Relaxed structures from a DFT study of interstitial Mn in GeSe2 (I-42d)

They can include metastable forms and reference structures, such as a clean host or a free molecule. Learned potentials proposed many of the starting structures, and made any amorphous part.

A periodic cell (Ge16MnSe32, charge +1, atomic moments summing to 3.8 μB), relaxed in r2SCAN+rVV10:
49
Lattice="-11.5864 0 0 0 -11.5864 0 -5.7932 -5.7932 9.6418" pbc="T T T"
Ge -5.79 -11.582 0.025
Ge -11.563 -5.789 0.03
Ge -5.795 -5.79 0.02
Ge -11.585 -0.015 0.023
Se -10.139 -10.092 1.159
Se -4.313 -10.132 1.177
Se -7.256 -7.273 1.177
Se -1.467 -7.216 1.189
Se -10.166 -4.288 1.212
Se -7.196 -1.486 1.214
Se -4.263 -4.392 1.385
Se -1.538 -1.413 1.392
Ge -11.58 -8.661 2.376
Ge -5.804 -8.717 2.374
Ge -11.623 -2.951 2.505
Ge -5.752 -2.839 2.499
Se -10.154 -13.045 3.613
Se -7.248 -10.167 3.569
Se -13.015 -10.102 3.586
Se -4.372 -7.282 3.602
Se -10.136 -7.222 3.582
Se -7.219 -4.327 3.606
Se -4.333 -13.006 3.737
Se -13.039 -4.378 3.74
Ge -8.68 -8.69 4.739
Ge -2.896 -8.693 4.8
Ge -8.69 -2.897 4.803
Ge -14.478 -14.483 4.922
Se -7.245 -13.032 5.995
Se -4.315 -10.159 6
Se -10.15 -10.107 5.963
Se -7.213 -7.262 5.955
Se -13.06 -7.231 5.992
Se -10.132 -4.362 5.99
Se -13.01 -13.045 6.1
Se -4.361 -4.328 6.104
Ge -8.744 -11.599 7.132
Ge -8.631 -5.787 7.132
Ge -14.453 -11.558 7.249
Ge -14.505 -5.824 7.245
Se -7.133 -10.152 8.228
Se -10.243 -7.24 8.221
Se -13.026 -15.976 8.431
Se -7.272 -15.972 8.448
Se -15.937 -12.995 8.424
Se -10.099 -13 8.439
Se -13.039 -10.107 8.476
Se -15.921 -7.271 8.467
Mn -8.687 -8.694 9.582

A periodic cell (Ge16MnSe32, charge -1, atomic moments summing to 3.8 μB), relaxed in r2SCAN+rVV10 with forces of up to 0.14 eV/Å left:
49
Lattice="-11.5864 0 0 0 -11.5864 0 -5.7932 -5.7932 9.6418" pbc="T T T"
Ge -0.161 -11.539 0.009
Ge -11.289 -5.723 0.064
Se -4.397 -4.391 0.951
Se -1.333 -7.154 1.101
Se -7.242 -1.464 1.104
Se -10.214 -10.116 1.158
Mn -1.939 -3.37 1.154
Se -4.37 -10.167 1.324
Se -7.301 -7.219 1.35
Se -9.714 -4.742 1.54
Se -1.669 -0.944 1.487
Ge -11.293 -3.135 2.247
Ge -5.782 -2.93 2.26
Ge -11.601 -8.655 2.412
Ge -5.842 -8.709 2.479
Se -10.159 -13.109 3.529
Se -4.316 -13.132 3.49
Se -13.12 -4.433 3.509
Se -13.111 -10.011 3.632
Se -4.412 -7.195 3.63
Se -7.13 -4.327 3.573
Se -7.251 -10.164 3.684
Se -10.14 -7.346 3.736
Ge -8.591 -14.411 4.78
Ge -2.93 -2.986 4.78
Ge -2.928 -8.572 4.863
Ge -8.779 -8.849 4.965
Se -13.052 -13.058 5.84
Se -10.081 -4.356 5.843
Se -4.346 -10.176 5.897
Se -7.29 -7.313 6.044
Se -7.29 -13.034 6.098
Se -10.13 -10.349 6.108
Se -4.37 -4.33 6.096
Se -13.109 -7.204 6.176
Ge -14.485 -11.631 7.088
Ge -8.689 -5.749 7.155
Ge -14.556 -5.755 7.396
Ge -8.681 -11.691 7.679
Se -10.501 -13.37 8.236
Se -7.228 -15.86 8.283
Se -15.939 -13.045 8.297
Se -13.023 -15.834 8.439
Se -13.051 -10.263 8.36
Se -10.188 -7.137 8.355
Se -16.077 -7.251 8.505
Se -6.634 -9.736 8.661
Ge -11.686 -11.857 9.49
Ge -11.594 -17.3 9.636

A periodic cell (Ge16MnSe32, charge -3, atomic moments summing to 3.8 μB), relaxed in r2SCAN+rVV10 with forces of up to 0.12 eV/Å left:
49
Lattice="-11.5864 0 0 0 -11.5864 0 -5.7932 -5.7932 9.6418" pbc="T T T"
Ge -11.426 -5.585 0.54
Ge -6.039 -5.795 0.606
Se -7.626 -7.829 0.991
Se -4.156 -3.82 0.951
Mn -1.643 -3.655 1.021
Se -10.219 -10.194 1.075
Se -1.88 -1.115 1.085
Se -4.424 -10.216 1.194
Se -7.143 -1.434 1.2
Se -1.389 -7.319 1.29
Se -9.519 -4.903 1.856
Ge -10.819 -2.892 1.853
Ge -6.047 -8.857 2.322
Ge -11.668 -8.901 2.416
Ge -5.516 -2.667 2.424
Se -4.505 -7.37 3.444
Se -9.909 -12.949 3.496
Se -12.824 -4.119 3.486
Se -13.196 -10.313 3.58
Se -6.951 -4.137 3.664
Se -7.225 -10.335 3.774
Se -10.292 -7.539 3.761
Se -4.267 -12.884 3.876
Ge -3.022 -8.77 4.701
Ge -14.348 -14.475 4.81
Ge -8.526 -14.297 4.807
Ge -8.751 -8.912 4.885
Se -13.162 -7.274 5.842
Se -7.345 -7.22 5.827
Se -10.071 -4.227 5.793
Se -4.302 -4.337 5.973
Se -10.245 -10.272 6.093
Se -4.369 -10.146 6.067
Se -13.046 -13.079 6.212
Se -7.272 -12.949 6.277
Ge -8.727 -5.712 7.043
Ge -14.585 -5.929 7.161
Ge -14.506 -11.551 7.365
Ge -8.839 -11.577 7.508
Se -7.16 -15.909 8.129
Se -10.249 -7.165 8.114
Se -7.303 -9.933 8.237
Se -13.147 -16.052 8.329
Se -16.117 -12.826 8.525
Se -12.998 -10.198 8.48
Se -16.028 -7.317 8.499
Se -10.196 -12.923 8.808
Ge -11.592 -5.806 9.519
Ge -6.009 -5.823 9.582

A periodic cell (Ge16MnSe32, charge -2, atomic moments summing to 4.5 μB), relaxed in r2SCAN+rVV10 with forces of up to 0.11 eV/Å left:
49
Lattice="-11.5864 0 0 0 -11.5864 0 -5.7932 -5.7932 9.6418" pbc="T T T"
Ge -11.219 -5.714 0.084
Se -4.426 -4.466 1.009
Se -10.273 -10.169 1.115
Se -1.289 -7.177 1.071
Mn -1.978 -3.312 1.099
Se -7.219 -1.473 1.07
Se -4.384 -10.174 1.379
Se -7.339 -7.225 1.439
Se -1.898 -0.851 1.38
Se -9.668 -4.815 1.601
Ge -11.102 -2.899 1.968
Ge -5.795 -2.943 2.281
Ge -11.594 -8.676 2.4
Ge -5.862 -8.719 2.516
Se -13.024 -4.341 3.41
Se -4.352 -13.135 3.52
Se -10.03 -13.009 3.565
Se -13.088 -10.034 3.633
Se -7.15 -4.286 3.639
Se -7.254 -10.209 3.71
Se -10.123 -7.382 3.733
Se -4.415 -7.207 3.656
Ge -2.888 -3.029 4.706
Ge -8.579 -14.32 4.841
Ge -14.496 -8.585 4.856
Ge -8.785 -8.889 4.981
Se -13.044 -13.074 5.793
Se -10.077 -4.338 5.802
Se -4.305 -10.206 5.889
Se -7.312 -7.304 6.006
Se -4.324 -4.337 6.078
Se -7.275 -12.988 6.222
Se -10.132 -10.296 6.224
Se -13.133 -7.216 6.194
Ge -14.461 -11.683 7.081
Ge -8.71 -5.738 7.121
Ge -14.572 -5.767 7.451
Ge -8.714 -11.687 7.806
Se -7.215 -15.85 8.191
Se -10.562 -13.424 8.295
Se -15.912 -13.075 8.306
Se -10.22 -7.126 8.307
Se -12.995 -15.805 8.43
Se -13.052 -10.3 8.366
Se -16.141 -7.301 8.514
Se -6.628 -9.796 8.601
Ge -11.731 -11.896 9.545
Ge -6.065 -17.361 9.62
Ge -11.579 -17.28 9.627

A periodic cell (Ge16MnSe32, charge +2, atomic moments summing to 4.5 μB), relaxed in r2SCAN+rVV10:
49
Lattice="-11.5864 0 0 0 -11.5864 0 -5.7932 -5.7932 9.6418" pbc="T T T"
Ge -5.811 -11.552 0.04
Ge -11.546 -5.822 0.057
Se -10.168 -10.144 1.211
Se -4.315 -10.144 1.195
Se -7.219 -7.241 1.199
Se -1.468 -7.225 1.203
Se -10.158 -4.288 1.201
Se -7.203 -1.495 1.182
Se -4.368 -4.466 1.375
Se -1.431 -1.345 1.371
Ge -11.599 -8.672 2.412
Ge -5.783 -8.709 2.4
Ge -11.583 -2.943 2.512
Ge -5.787 -2.841 2.503
Se -10.139 -13.028 3.623
Se -7.259 -10.159 3.555
Se -13.018 -10.116 3.632
Se -4.361 -7.269 3.625
Se -10.128 -7.224 3.573
Se -7.23 -4.341 3.613
Se -4.304 -13.013 3.666
Se -13.062 -4.37 3.668
Ge -8.678 -8.684 4.741
Ge -2.905 -8.694 4.823
Ge -8.687 -2.895 4.801
Ge -14.476 -14.482 4.897
Se -7.237 -13.038 5.996
Se -4.318 -10.169 6.018
Se -10.144 -10.096 5.981
Se -7.215 -7.265 5.976
Se -13.08 -7.235 6.034
Se -10.141 -4.351 5.977
Se -13.011 -13.049 6.077
Se -4.362 -4.333 6.067
Ge -8.733 -11.601 7.121
Ge -8.64 -5.772 7.114
Ge -14.46 -11.584 7.245
Ge -14.51 -5.796 7.251
Se -10.249 -7.2 8.247
Se -7.116 -10.185 8.257
Se -13.026 -15.947 8.434
Se -7.296 -15.941 8.438
Se -10.079 -13.018 8.439
Se -13.015 -10.119 8.444
Se -15.921 -13.021 8.452
Se -15.948 -7.253 8.464
Ge -5.787 -17.339 9.598
Ge -11.604 -11.623 9.589
Mn -8.69 -8.702 9.616

A periodic cell (Ge16MnSe32, atomic moments summing to 4.5 μB), relaxed in r2SCAN+rVV10 with forces of up to 0.10 eV/Å left:
49
Lattice="-11.5864 0 0 0 -11.5864 0 -5.7932 -5.7932 9.6418" pbc="T T T"
Ge -11.574 -11.485 0.072
Ge -5.887 -5.861 0.118
Se -10.204 -4.281 1.038
Se -7.181 -1.396 1.044
Se -4.413 -10.132 1.206
Se -1.433 -7.178 1.193
Se -4.41 -4.369 1.224
Se -1.457 -1.388 1.203
Se -10.106 -10.07 1.278
Se -7.337 -7.255 1.367
Ge -11.642 -2.914 2.35
Ge -5.786 -2.797 2.345
Ge -11.531 -8.57 2.443
Ge -5.918 -8.778 2.512
Se -10.173 -13.047 3.484
Se -13.05 -10.048 3.523
Se -7.284 -4.224 3.47
Se -4.327 -13.002 3.587
Se -4.379 -7.261 3.551
Se -13.047 -4.324 3.621
Se -10.174 -7.207 3.764
Se -7.296 -10.029 3.963
Ge -8.723 -14.428 4.744
Ge -14.487 -14.451 4.829
Ge -2.866 -8.609 4.756
Ge -9.083 -8.634 5.419
Se -6.857 -6.578 5.831
Se -10.602 -10.543 5.864
Se -4.224 -10.23 5.883
Se -4.398 -4.334 5.943
Se -13.005 -12.961 5.968
Se -10.055 -4.304 6.024
Se -7.395 -12.998 6.075
Se -13.072 -7.222 6.057
Mn -6.514 -9.006 6.268
Ge -9.042 -11.675 7.182
Ge -14.534 -5.73 7.202
Ge -8.466 -5.624 7.218
Ge -14.44 -11.638 7.287
Se -10.006 -7.172 8.226
Se -12.994 -15.898 8.315
Se -16.054 -13.042 8.3
Se -7.485 -10.156 8.375
Se -15.886 -7.146 8.547
Se -10.214 -13.129 8.627
Se -13.126 -10.18 8.58
Se -7.289 -15.774 8.691
Ge -5.841 -11.559 9.546
Ge -11.515 -5.766 9.493

A periodic cell (Ge16MnSe32, atomic moments summing to 4.6 μB), relaxed in r2SCAN+rVV10 with forces of up to 0.11 eV/Å left:
49
Lattice="-11.5864 0 0 0 -11.5864 0 -5.7932 -5.7932 9.6418" pbc="T T T"
Ge -0.078 -5.904 -0.001
Ge -11.487 -11.497 0.087
Se -4.465 -10.105 1.038
Se -7.216 -7.225 1.056
Se -10.189 -4.374 1.069
Se -1.399 -1.473 1.114
Se -4.35 -4.357 1.177
Se -7.255 -1.485 1.152
Se -1.446 -7.259 1.311
Se -10.255 -10.158 1.59
Ge -5.84 -8.671 2.325
Ge -11.638 -2.99 2.308
Ge -5.806 -2.917 2.394
Ge -11.627 -8.375 2.982
Se -10.017 -13.215 3.437
Se -2.104 -10.49 3.358
Se -9.705 -6.824 3.443
Se -4.327 -12.997 3.489
Se -7.283 -4.427 3.525
Se -7.251 -10.021 3.649
Se -4.38 -7.314 3.59
Se -13.033 -4.359 3.615
Mn -11.309 -10.995 3.933
Ge -2.918 -2.86 4.736
Ge -3.067 -8.908 4.779
Ge -8.582 -8.378 4.754
Ge -8.608 -2.997 4.847
Se -13.099 -7.385 5.792
Se -7.222 -12.956 5.86
Se -4.338 -4.378 5.877
Se -10.095 -9.943 5.961
Se -13.075 -13.072 6.058
Se -4.48 -10.121 6.245
Se -7.132 -7.22 6.219
Se -10.057 -4.294 6.161
Ge -8.691 -11.585 7.125
Ge -14.491 -5.87 7.063
Ge -14.546 -11.621 7.258
Ge -8.593 -5.743 7.35
Se -13.06 -16 8.249
Se -10.183 -13.014 8.255
Se -13.065 -10.155 8.397
Se -7.27 -10.202 8.407
Se -15.906 -7.19 8.417
Se -10.1 -7.214 8.446
Se -15.953 -13.107 8.457
Se -7.21 -15.857 8.591
Ge -11.549 -11.563 9.553
Ge -11.668 -5.821 9.55

A periodic cell (Ge16MnSe32, charge -1, atomic moments summing to 3.8 μB), relaxed in r2SCAN+rVV10 with forces of up to 0.17 eV/Å left:
49
Lattice="-11.5864 0 0 0 -11.5864 0 -5.7932 -5.7932 9.6418" pbc="T T T"
Ge -5.917 -5.717 0.055
Se -4.187 -10.544 0.963
Se -7.334 -7.208 1.134
Se -10.12 -4.305 1.062
Se -1.393 -1.293 1.076
Se -1.412 -7.15 1.272
Se -4.399 -4.401 1.301
Se -7.286 -1.467 1.321
Se -10.027 -10.133 1.429
Ge -11.556 -2.817 2.248
Ge -5.724 -8.694 2.27
Ge -11.537 -8.625 2.439
Ge -5.843 -2.934 2.478
Se -13.013 -4.247 3.443
Se -7.237 -10.113 3.535
Se -10.09 -13.08 3.568
Se -4.364 -13.051 3.616
Se -13.079 -10.036 3.565
Se -4.4 -7.155 3.638
Se -10.13 -7.201 3.689
Se -7.243 -4.383 3.728
Ge -14.381 -14.417 4.752
Ge -8.618 -8.68 4.786
Ge -2.966 -8.608 4.775
Ge -8.772 -2.978 4.877
Se -10.129 -10.175 5.893
Se -13.048 -7.218 5.937
Se -4.226 -4.288 5.92
Se -7.284 -13.051 5.988
Se -12.996 -12.967 5.996
Se -4.342 -10.104 6.007
Se -7.257 -7.307 6.08
Se -10.098 -4.383 6.221
Ge -8.678 -11.534 7.145
Ge -14.483 -11.549 7.217
Ge -14.436 -5.753 7.171
Ge -8.684 -6.218 7.708
Se -10.57 -7.741 8.145
Se -6.627 -15.516 8.216
Se -15.985 -13.046 8.306
Se -10.233 -12.902 8.344
Se -12.989 -10.066 8.328
Se -7.239 -10.14 8.396
Se -15.917 -7.095 8.43
Se -12.948 -16.05 8.476
Mn -9.08 -15.269 8.538
Ge -11.581 -6.14 9.507
Ge -17.279 -17.119 9.625
Ge -5.781 -11.6 9.579

A periodic cell (Ge16MnSe32, charge -1, atomic moments summing to 3.9 μB), relaxed in r2SCAN+rVV10:
49
Lattice="-11.5864 0 0 0 -11.5864 0 -5.7932 -5.7932 9.6418" pbc="T T T"
Ge -11.509 -5.801 0.019
Ge -5.71 -11.502 0.52
Se -7.608 -2.107 0.922
Se -10.158 -10.081 1.039
Se -4.009 -9.683 1.051
Se -1.416 -7.356 1.088
Se -4.443 -4.388 1.174
Se -10.072 -4.329 1.159
Se -7.176 -7.219 1.259
Se -1.412 -1.455 1.266
Mn -8.402 -11.692 2.171
Ge -11.582 -8.682 2.429
Ge -5.537 -8.56 2.359
Ge -6.004 -3.042 2.37
Ge -11.542 -2.95 2.543
Se -13.264 -4.48 3.425
Se -4.494 -13.126 3.467
Se -10.022 -7.248 3.492
Se -7.025 -10.118 3.636
Se -12.964 -10.096 3.715
Se -9.949 -12.848 3.805
Se -4.333 -7.124 3.804
Se -7.212 -4.435 3.866
Ge -3.019 -3.01 4.674
Ge -8.63 -8.676 4.786
Ge -14.412 -8.607 4.89
Ge -8.603 -14.453 4.952
Se -13.104 -13.113 5.763
Se -4.29 -10.132 5.98
Se -10.07 -10.047 6.03
Se -7.264 -7.227 6.022
Se -4.328 -4.383 6.106
Se -10.152 -4.276 6.088
Se -7.159 -13.014 6.174
Se -12.958 -7.244 6.158
Ge -14.476 -11.7 7.082
Ge -8.64 -11.514 7.256
Ge -8.794 -5.841 7.292
Ge -14.364 -5.71 7.331
Se -12.975 -10.276 8.208
Se -10.103 -13.018 8.341
Se -7.206 -16.006 8.372
Se -15.897 -13.066 8.368
Se -15.883 -7.242 8.395
Se -7.222 -10.126 8.528
Se -12.976 -15.923 8.6
Se -10.189 -7.15 8.607
Ge -11.591 -11.638 9.56
Ge -5.827 -5.899 9.598

A periodic cell (Ge16MnSe32, charge -2, atomic moments summing to 4.5 μB), relaxed in r2SCAN+rVV10 with forces of up to 0.11 eV/Å left:
49
Lattice="-11.5864 0 0 0 -11.5864 0 -5.7932 -5.7932 9.6418" pbc="T T T"
Ge -5.494 -5.823 0.144
Ge -5.857 -0.043 0.053
Se -10.459 -3.561 0.483
Ge -11.76 -5.978 0.582
Mn -8.08 -3.684 1.022
Se -1.811 -7.891 1.15
Se -1.513 -1.169 1.14
Se -10.219 -10.208 1.25
Se -4.322 -10.145 1.151
Se -7.067 -7.292 1.183
Se -4.325 -4.255 1.385
Se -7.17 -1.366 1.532
Ge -11.616 -2.639 2.276
Ge -11.813 -8.909 2.48
Ge -5.719 -8.751 2.474
Ge -5.712 -2.889 3.091
Se -7.988 -4.768 3.295
Se -3.845 -12.779 3.375
Se -10.259 -7.369 3.513
Se -12.865 -4.255 3.478
Se -7.24 -10.165 3.609
Se -10.221 -12.971 3.698
Se -4.369 -7.348 3.801
Se -13.035 -10.334 3.94
Ge -14.273 -14.291 4.688
Ge -8.908 -3.111 4.671
Ge -8.77 -8.745 4.763
Ge -14.471 -8.785 4.981
Se -7.283 -13.279 5.745
Se -4.226 -4.147 5.776
Se -10.081 -10.301 5.986
Se -7.363 -7.298 5.999
Se -13.023 -7.162 5.967
Se -12.947 -13.103 6.24
Se -10.283 -4.34 6.175
Se -4.316 -10.149 6.303
Ge -8.595 -11.783 7.144
Ge -14.437 -5.583 7.072
Ge -8.781 -5.847 7.207
Ge -14.539 -11.747 7.426
Se -7.228 -15.947 8.195
Se -15.865 -7.062 8.18
Se -10.107 -13.142 8.375
Se -7.207 -10.475 8.435
Se -13.014 -15.888 8.5
Se -12.85 -10.276 8.463
Se -10.174 -7.272 8.503
Se -15.851 -13.066 8.779
Ge -5.776 -5.737 9.482

A periodic cell (Ge16MnSe32, charge -3, atomic moments summing to 3.7 μB), relaxed in r2SCAN+rVV10 with forces of up to 0.13 eV/Å left:
49
Lattice="-11.5864 0 0 0 -11.5864 0 -5.7932 -5.7932 9.6418" pbc="T T T"
Ge -11.45 -5.869 0.078
Ge -6.018 -5.675 0.079
Se -1.571 -1.398 0.344
Se -4.04 -10.543 0.82
Se -4.433 -4.312 1.239
Se -9.994 -4.533 1.328
Se -10.137 -10.245 1.425
Se -1.345 -7.232 1.351
Se -7.563 -6.803 1.368
Se -7.218 -1.345 1.358
Ge -5.976 -8.686 1.961
Ge -11.518 -2.755 2.127
Ge -5.778 -2.841 2.497
Ge -11.557 -8.725 2.551
Se -10.015 -12.997 3.514
Se -7.303 -10.076 3.532
Se -4.51 -7.291 3.464
Se -12.918 -4.271 3.499
Se -4.247 -12.98 3.606
Se -13.114 -10.143 3.649
Se -10.172 -7.31 3.847
Se -7.173 -4.223 3.8
Ge -3.104 -8.661 4.694
Ge -14.314 -2.869 4.704
Ge -8.74 -14.372 4.882
Ge -8.602 -8.746 4.928
Se -13.143 -7.3 5.868
Se -4.198 -4.295 5.881
Se -13.01 -12.979 6.032
Se -7.205 -12.937 6.046
Se -4.412 -10.159 6.002
Se -10.127 -4.238 6.029
Se -10.06 -10.239 6.122
Se -7.266 -7.258 6.14
Ge -14.402 -5.736 7.136
Ge -14.5 -11.541 7.221
Ge -8.637 -11.64 7.37
Ge -8.594 -6.35 7.98
Se -6.649 -15.451 8.106
Se -10.627 -7.653 8.082
Mn -9.124 -15.496 8.24
Se -15.937 -13.083 8.32
Se -12.999 -10.016 8.264
Se -12.934 -15.979 8.423
Se -15.853 -7.053 8.425
Se -10.121 -13.034 8.635
Se -7.195 -10.208 8.601
Ge -5.778 -17.097 9.481
Ge -11.542 -6.033 9.503

A periodic cell (Ge16MnSe32, charge +2, atomic moments summing to 4.5 μB), relaxed in r2SCAN+rVV10 with forces of up to 0.15 eV/Å left:
49
Lattice="-11.5864 0 0 0 -11.5864 0 -5.7932 -5.7932 9.6418" pbc="T T T"
Ge -0.044 -5.839 0.025
Ge -0.065 -11.564 0.095
Ge -5.747 -5.814 0.137
Mn -8.723 -2.887 0.079
Se -4.369 -10.138 1.248
Se -10.147 -10.168 1.252
Se -1.446 -7.262 1.269
Se -7.247 -7.232 1.272
Se -4.336 -4.294 1.276
Se -1.45 -1.502 1.25
Se -7.192 -1.326 1.429
Se -10.206 -4.471 1.465
Ge -11.594 -8.727 2.47
Ge -5.801 -8.688 2.476
Ge -5.775 -2.936 2.562
Ge -11.625 -2.845 2.584
Se -13.054 -10.179 3.645
Se -10.111 -13 3.692
Se -4.351 -13.033 3.707
Se -7.229 -10.128 3.684
Se -10.16 -7.285 3.676
Se -4.342 -7.251 3.663
Se -7.295 -4.355 3.687
Se -13.055 -4.348 3.703
Ge -14.483 -8.714 4.83
Ge -14.506 -14.496 4.898
Ge -8.706 -14.472 4.931
Ge -8.691 -8.699 4.874
Se -13.054 -13.075 6.113
Se -7.24 -13.05 6.115
Se -10.116 -10.157 6.078
Se -4.356 -10.128 6.074
Se -13.029 -7.287 6.066
Se -7.276 -7.228 6.062
Se -4.364 -4.368 6.07
Se -10.148 -4.336 6.117
Ge -14.538 -11.623 7.231
Ge -14.454 -5.793 7.206
Ge -8.675 -11.574 7.296
Ge -8.716 -5.807 7.287
Se -16.085 -7.208 8.312
Se -12.933 -10.183 8.358
Se -13.107 -15.938 8.504
Se -7.253 -15.943 8.477
Se -15.892 -13.041 8.54
Se -10.12 -13.005 8.529
Se -7.229 -10.127 8.507
Se -10.166 -7.257 8.494
Ge -11.57 -17.331 9.633

A periodic cell (Ge16MnSe32, atomic moments summing to 4.6 μB), relaxed in r2SCAN+rVV10 with forces of up to 0.18 eV/Å left:
49
Lattice="-11.5864 0 0 0 -11.5864 0 -5.7932 -5.7932 9.6418" pbc="T T T"
Ge -5.791 -11.26 0.04
Ge -5.886 -6.12 0.059
Se -7.197 -1.479 0.803
Se -4.412 -4.424 0.909
Se -10.164 -10.159 1.087
Se -1.461 -7.177 1.092
Se -10.134 -4.356 1.367
Se -1.491 -1.379 1.359
Se -4.38 -10.135 1.537
Se -7.354 -7.225 1.525
Ge -5.82 -2.929 2.203
Ge -11.613 -8.674 2.27
Ge -11.602 -2.864 2.462
Ge -5.866 -8.669 2.649
Se -4.409 -13.109 3.462
Se -13.027 -10.108 3.514
Se -7.283 -4.256 3.481
Se -10.169 -12.971 3.64
Se -10.232 -7.248 3.574
Se -13.079 -4.328 3.612
Se -7.319 -10.148 3.806
Se -4.359 -7.198 3.759
Ge -8.615 -14.336 4.793
Ge -14.398 -8.662 4.811
Ge -3.034 -2.967 4.78
Ge -8.872 -8.692 4.867
Se -13.158 -12.997 5.841
Se -10.05 -4.338 5.852
Se -4.325 -10.071 5.972
Se -7.318 -7.289 5.981
Se -7.321 -12.931 6.125
Se -10.231 -10.176 6.146
Se -13.088 -7.123 6.094
Se -4.374 -4.372 6.081
Ge -14.615 -11.667 7.12
Ge -8.604 -5.677 7.124
Ge -14.538 -5.666 7.598
Ge -8.763 -11.649 7.683
Mn -11.672 -8.611 7.661
Se -12.703 -15.523 8.299
Se -10.606 -13.461 8.334
Se -6.998 -9.914 8.312
Se -16.235 -7.386 8.31
Se -7.232 -15.894 8.442
Se -15.999 -13 8.456
Se -13.255 -10.394 8.644
Se -9.957 -6.954 8.649
Ge -5.79 -11.421 9.629
Ge -5.862 -5.877 9.626

A periodic cell (Ge16MnSe32, atomic moments summing to 4.5 μB), relaxed in r2SCAN+rVV10:
49
Lattice="-11.5864 0 0 0 -11.5864 0 -5.7932 -5.7932 9.6418" pbc="T T T"
Ge -5.69 -11.457 0.296
Ge -11.702 -5.941 0.257
Se -3.971 -9.738 1.091
Se -1.814 -7.634 1.085
Se -10.258 -10.195 1.229
Se -7.126 -7.219 1.231
Se -4.39 -4.286 1.2
Se -1.418 -1.522 1.169
Se -10.001 -4.298 1.304
Se -7.45 -1.555 1.279
Ge -11.812 -8.8 2.4
Ge -5.56 -8.601 2.398
Ge -5.93 -2.975 2.446
Ge -11.497 -2.831 2.446
Se -7.116 -10.113 3.402
Se -10.226 -7.324 3.421
Se -4.392 -13.05 3.48
Se -12.991 -4.37 3.472
Se -10.173 -13.005 3.789
Se -13.037 -10.23 3.841
Se -7.23 -4.406 3.803
Se -4.356 -7.182 3.86
Ge -8.669 -8.72 4.592
Ge -2.899 -2.917 4.646
Ge -8.701 -14.498 4.927
Ge -14.481 -8.704 4.928
Se -13.086 -13.073 5.887
Se -10.026 -10.162 5.886
Se -7.352 -7.226 5.854
Se -4.279 -4.345 5.926
Se -7.187 -13.065 6.059
Se -12.982 -7.295 6.146
Se -10.204 -4.318 6.096
Se -4.385 -10.104 6.171
Ge -14.598 -11.759 7.179
Ge -8.583 -11.521 7.197
Ge -8.811 -5.895 7.201
Ge -14.347 -5.659 7.19
Se -12.878 -10.311 8.133
Se -16.071 -7.117 8.131
Se -7.246 -16.033 8.269
Se -10.111 -12.972 8.306
Se -7.195 -10.174 8.518
Se -10.185 -7.224 8.539
Se -13.062 -15.893 8.571
Se -15.883 -13.079 8.594
Mn -14.508 -8.749 9.296
Ge -11.497 -11.612 9.64
Ge -5.87 -5.797 9.616

A periodic cell (Ge16MnSe32, charge -1, atomic moments summing to 3.9 μB), relaxed in r2SCAN+rVV10 with forces of up to 0.10 eV/Å left:
49
Lattice="-11.5864 0 0 0 -11.5864 0 -5.7932 -5.7932 9.6418" pbc="T T T"
Ge -11.539 -5.788 0.042
Ge -5.806 -11.68 0.24
Se -10.203 -10.095 1.068
Se -7.205 -7.243 1.131
Se -4.357 -4.422 1.105
Se -10.105 -4.25 1.147
Se -1.413 -7.182 1.274
Se -1.432 -1.393 1.281
Se -4.353 -10.174 1.368
Se -7.259 -1.562 1.421
Ge -11.641 -8.793 2.387
Ge -5.772 -8.603 2.434
Ge -11.52 -2.809 2.4
Ge -5.789 -3.111 2.482
Se -4.376 -13.119 3.545
Se -10.08 -7.316 3.47
Se -13.021 -4.301 3.487
Se -7.172 -10.099 3.621
Se -4.201 -7.263 3.625
Se -10.016 -13.123 3.691
Se -13.051 -10.111 3.676
Se -7.176 -4.482 3.848
Ge -14.343 -14.38 4.709
Ge -8.782 -8.78 4.743
Ge -8.717 -14.547 5.197
Ge -14.347 -8.674 5.255
Mn -5.535 -6.038 5.425
Se -4.5 -10.493 5.821
Se -12.484 -6.839 5.823
Se -7.049 -12.805 5.908
Se -10.481 -4.682 5.907
Se -12.98 -12.987 6.016
Se -10.136 -10.214 6.022
Se -4.002 -4.122 6.247
Se -7.532 -7.432 6.292
Ge -14.592 -11.65 7.183
Ge -8.552 -11.562 7.209
Ge -14.076 -5.802 7.155
Ge -8.987 -5.78 7.351
Se -15.882 -7.275 7.564
Se -7.371 -15.935 8.297
Se -10.06 -13.059 8.319
Se -13.067 -10.183 8.323
Se -15.866 -13.078 8.593
Se -7.259 -10.124 8.578
Se -10.13 -7.32 8.729
Se -13.085 -16.008 8.787
Ge -5.778 -5.883 9.448
Ge -11.571 -11.63 9.491

A periodic cell (Ge16MnSe32, charge -1, atomic moments summing to 3.8 μB), relaxed in r2SCAN+rVV10:
49
Lattice="-11.5864 0 0 0 -11.5864 0 -5.7932 -5.7932 9.6418" pbc="T T T"
Ge -5.808 -11.594 0.082
Ge -11.557 -5.752 0.09
Se -4.175 -4.454 1.017
Se -10.229 -10.181 1.066
Se -4.357 -10.077 1.178
Se -1.452 -7.236 1.216
Se -7.224 -7.129 1.194
Se -1.46 -1.494 1.194
Se -10.12 -4.327 1.344
Se -7.115 -1.65 1.277
Ge -5.803 -8.586 2.344
Ge -11.633 -8.772 2.353
Ge -5.59 -3.219 2.377
Ge -11.588 -2.859 2.49
Se -4.26 -13.159 3.515
Se -7.215 -10.082 3.497
Se -10.147 -7.318 3.483
Se -4.322 -7.245 3.625
Se -13.03 -4.355 3.648
Se -13.042 -10.148 3.652
Se -7.205 -4.264 3.652
Mn -7.867 -13.427 3.804
Se -10.372 -12.98 3.9
Ge -8.696 -8.705 4.737
Ge -14.472 -14.507 4.873
Ge -14.478 -8.685 4.863
Ge -9.125 -14.432 5.768
Se -6.698 -12.559 5.85
Se -4.386 -10.2 5.912
Se -10.458 -4.864 5.858
Se -10.018 -10.167 6.018
Se -7.312 -7.289 6.018
Se -13.008 -7.196 6.004
Se -13.092 -13.067 6.137
Se -4.35 -4.363 6.062
Ge -8.363 -11.535 7.081
Ge -8.869 -5.942 7.216
Ge -14.488 -5.821 7.247
Ge -14.527 -11.53 7.255
Se -9.898 -13.204 7.881
Se -7.366 -16.026 8.336
Se -13.04 -10.119 8.39
Se -15.957 -7.301 8.378
Se -13.123 -15.988 8.573
Se -15.874 -12.974 8.575
Se -7.234 -10.096 8.594
Se -10.174 -7.341 8.625
Ge -11.477 -11.707 9.413
Ge -5.873 -5.862 9.539
